MgBeSn2P2As2 in P1, +3% biaxial strain in the (001) plane by DFT-r2SCAN (remark: without LO-TO splitting) -> maximum zone-center phonon frequency (no LO-TO splitting) 485 cm^-1
Al1 B1 Hf1 Ti2 in No. 123 by DFT-r2SCAN (remark: without LO-TO splitting) -> maximum zone-center phonon frequency (no LO-TO splitting) 695 cm^-1
Al4 N3 P1 in No. 215, pressurized to 8 GPa by PET-OMat-S (machine-learned potential) -> volume 12.2 Å^3/atom
C3 Ge1 Si4 in No. 25, +1% (001) biaxial strain by DFT-HSE06 -> calculated band gap 0.00 eV
Ba1 Cu2 Ni1 in No. 160 by DFT-PBEsol (remark: without LO-TO splitting) -> maximum zone-center phonon frequency (no LO-TO splitting) 247 cm^-1
Ba2GaSbO6 in Fm-3m by DFT-r2SCAN -> calculated smallest direct gap 1.147 eV
In2 S2 Sc1 Te2 in No. 8 by DFT-HSE06 -> volume 27.4 Å^3/atom
Ga2 Se1 Te1 in No. 160 by rev-vdW-DF2 -> enthalpy of formation -0.42 eV/atom
Mn6 N1 in No. 162 by r2SCAN+rVV10 -> volume 9.7 Å^3/atom
Hg1 Se1 Sn4 Te4 in No. 160 by DFT-r2SCAN -> mass density 6.861 g cm⁻³, average distance from each atom to its closest neighbor 3.038 Å, unit-cell edge length a 4.441 Å, c 53.76 Å, Hg-site bond length averaged over the 6 nearest neighbours 3.064 Å
Bi1 Ge2 In1 Te5 in No. 8 by rev-vdW-DF2 -> volume 32.3 Å^3/atom
Zr2RuRh in Fm-3m by DFT-PBEsol -> enthalpy of formation -0.68 eV/atom
Al1 I4 Li1 in No. 82, -1.5% (100) biaxial strain by Hartree-Fock+SOC -> lowest optical phonon frequency at Γ (imaginary shown as negative) 23.83 cm^-1
Hg3Zn3Se4Te2 in Cm by DFT-HSE06 -> calculated band gap 0.77 eV
In1 S8 Sb2 Y1 in No. 12 by mTASK -> calculated band gap 1.09 eV
Cd2 Hg1 Se1 Te2 in No. 44 by PET-OMAD-S (machine-learned potential) -> enthalpy of formation -0.33 eV/atom
Ba2Mg2Te3Se in Pm by SevenNet-l3i5 (machine-learned potential) -> Hill-averaged shear modulus GH 13.08 GPa, Young's modulus (Voigt–Reuss–Hill average) 35.18 GPa, maximum phonon frequency at Γ (simulation cell) 203.2 cm^-1, energy of mixing ΔE_mix (reference states: BaMgTe2 and BaMgSe2, both in space group R3m) 5.788 meV per atom, polycrystalline Poisson's ratio ν (Hill average) 0.345, longitudinal sound speed in the polycrystalline material 3.342 km/s
Cr2 Sb2 Sr1 in No. 164 by PET-OMat-S (machine-learned potential) -> enthalpy of formation -0.10 eV/atom
Ag1 Gd1 O1 in No. 129 by DFT (LDA) -> electronic DOS in a window of about ±0.2 eV centered on the Fermi energy 0.174 states/eV per atom, electron spin polarization in an energy window around EF -14.02 %, max. atomic spin moment ms 6.855 Bohr magnetons
IrIn6 in P4/mmm, +1.5% biaxial strain in the (110) plane by DFT-HSE06 -> calculated band gap 0.00 eV
S1 Ti1 in No. 194 by DFT-r2SCAN (remark: without LO-TO splitting) -> maximum zone-center phonon frequency (no LO-TO splitting) 346 cm^-1
Pb2 S5 Se1 Zn4 in No. 160 by TASK -> hole eff. mass (directional harmonic avg.) 0.545 m_e
NbMoSi4 in C2/m, at 3 GPa by SevenNet-l3i5 (machine-learned potential) -> volume 14.0 Å^3/atom
PdTe in Cmcm by DFT-r2SCAN -> λ 0.340, electron mean free path λ (300 K) 9.240 nm; vs experiment: PdTe (P63/mmc): electron–phonon coupling constant = 0.7 (polycrystal, by McMillan's formula, McMillan formula from Tc and a Debye temperature of 200 K)
S2 Te1 Zn3 in No. 160 by DFT-PBEsol -> volume 22.0 Å^3/atom
m-HfO2 by DFT-r2SCAN -> unit-cell edge length a 5.093 Å, b-axis length 5.159 Å, c 5.269 Å, mass density 10.24 g cm⁻³, cell angle beta (conventional cell) 99.49 deg, d_max from Hf to its first coordination shell 2.237 Å; vs experiment: a = 5.116, b = 5.172, c = 5.295 Å (on the paper's own axes), density = 10.108 g/cm³ (monoclinic, baddeleyite type, 298 K, X-ray density)
Cu2ScAlSe4 in I-42m, +1% biaxial strain in the (001) plane by DFT-PBEsol (remark: without LO-TO splitting) -> maximum zone-center phonon frequency (no LO-TO splitting) 343 cm^-1
delafossite CuFeO2 in No. 166 by DFT-r2SCAN -> mass density 5.543 g cm⁻³, average distance from each atom to its closest neighbor 1.874 Å, unit-cell edge length a 3.023 Å, c 17.19 Å, Fe-site bond length averaged over the 6 nearest neighbours 2.034 Å; vs experiment: density = 5.41 g/cm³ (delafossite, natural mineral), a = 3.034, c = 17.169 Å (powder, X-ray diffraction)
Hf1 N6 Ta1 Zr4 in No. 156 by DFT-PBEsol -> electronic DOS in a window of about ±0.4 eV centered on the Fermi energy 0.286 states/eV per atom, Hill-averaged shear modulus GH 168.2 GPa, Young's modulus (Voigt–Reuss–Hill average) 420.8 GPa, elastic modulus C11 532.6 GPa, elastic modulus C12 153.1 GPa, elastic modulus C13 150.1 GPa
S3 Sn1 Te1 Ti1 in No. 156 by SCAN+rVV10 -> enthalpy of formation -0.81 eV/atom
C2 Si1 Ti1 in No. 115 by DFT-PBEsol -> electron effective mass m* 0.50 m_e
Mg3HgTe4 in Pm by SevenNet-l3i5 (machine-learned potential) -> incompressibility 31 GPa